Simulation summary

## AgInSe2 (space group R-3m, No. 166), point defect Ca_In, 14.3% Ca-doped
HSE06 results
calculated maximum gap around the Fermi energy: 0.590 eV
calculated ε(lowest unoccupied) − ε(highest occupied): 0.000 eV
experimental value: undoped AgInSe2 (I-42d): band gap 1.18 eV

## anti-ReO3 Cu3N
HSE06 results
calculated maximum gap around the Fermi energy: 0.971 eV
calculated ε(lowest unoccupied) − ε(highest occupied): 0.971 eV
experimental value: optical gap 1.92 eV (anti-ReO3, UV-vis absorption)

## Lu4Zr3O12 (space group P-1), neutral Zr vacancy (site 1 of 2), 38-atom cell
HSE06 results
remark: doubtful: two programs disagree under PBEsol
calculated maximum gap around the Fermi energy: 2.885 eV
total magnetic moment per cell: 4 μ_B
largest local magnetic moment (spin contribution): 0.835 μ_B

## Ba4Au2AsP (space group P2/m, No. 10), point defect Te_P, substitution level 1/4
r2SCAN results
calculated maximum gap around the Fermi energy: 0.805 eV
calculated ε(lowest unoccupied) − ε(highest occupied): 0.000 eV

## CsScS2 (space group R3m, No. 160), neutral point defect Vac_S (site 2 of 2), 28-atom supercell
AM05 results
remark: doubtful: the moment doesn't fit the electron count, so bands are partly filled on this k-mesh
calculated maximum gap around the Fermi energy: 1.829 eV
calculated ε(lowest unoccupied) − ε(highest occupied): 0.000 eV

## AsP3 (space group R3, No. 146), neutral point defect Vac_As, 36-atom supercell
LDA results
calculated maximum gap around the Fermi energy: 0.518 eV
calculated ε(lowest unoccupied) − ε(highest occupied): 0.000 eV

## MgLa2GeO6 (space group R-3), Sb substituting for Mg, 1 in 7
r²SCAN+rVV10 results
calculated maximum gap around the Fermi energy: 1.414 eV
calculated ε(lowest unoccupied) − ε(highest occupied): 0.842 eV

## CaH2O2 (space group P-3m1), neutral O interstitial, 45-atom cell
MS0 results
calculated maximum gap around the Fermi energy: 4.687 eV
calculated ε(lowest unoccupied) − ε(highest occupied): 4.687 eV

## Sn4GeSe10 (space group P-3m1, No. 164), point defect Sb_Sn (site 2 of 2), substitution level 1/12
HSE06+D3(BJ) results
calculated maximum gap around the Fermi energy: 0.480 eV
calculated ε(lowest unoccupied) − ε(highest occupied): 0.000 eV

## AgGaSe2 (space group P-4m2, No. 115)
HSE06 results
calculated maximum gap around the Fermi energy: 0.927 eV
calculated ε(lowest unoccupied) − ε(highest occupied): 0.927 eV
experimental value: AgGaSe2 (I-42d): band gap 1.76 eV (single crystal, 295 K, optical absorption edge)

## Sr2YSbO6 (space group R-3, No. 148), point defect Hf_Y, 14.3% Hf-doped
HSE06 results
calculated maximum gap around the Fermi energy: 5.455 eV
calculated ε(lowest unoccupied) − ε(highest occupied): 0.000 eV

## Ga2Al5As7 (space group Imm2, No. 44)
AK13 results
calculated maximum gap around the Fermi energy: 2.467 eV
calculated ε(lowest unoccupied) − ε(highest occupied): 2.467 eV

## K4Ru2OCl10 (space group I4/mmm, No. 139), point defect Ca_K (12-fold site), 12.5% Ca-doped
HSE06 results
remark: doubtful: the cells may be in different spin or electronic states, so their differences needn't come from the stated change
calculated maximum gap around the Fermi energy: 0.898 eV
calculated ε(lowest unoccupied) − ε(highest occupied): 0.898 eV

## K2P3 (space group Fddd, No. 70), point defect Sr_K (8-fold site), substitution level 1/16
DD-r²SCANH results
remark: doubtful
calculated maximum gap around the Fermi energy: 0.923 eV
calculated ε(lowest unoccupied) − ε(highest occupied): 0.923 eV
total magnetic moment per cell: 1 μ_B

## W3MoS3Te5 (space group P1)
r2SCAN results
calculated maximum gap around the Fermi energy: 0.588 eV
calculated ε(lowest unoccupied) − ε(highest occupied): 0.588 eV

## Y3NO3 (space group R-3m, No. 166), neutral point defect Vac_Y (next to 2 N and 4 O), 28-atom supercell
MGGAC results
remark: doubtful: the moment doesn't fit the electron count, so bands are partly filled on this k-mesh
calculated maximum gap around the Fermi energy: 1.649 eV
calculated ε(lowest unoccupied) − ε(highest occupied): 0.000 eV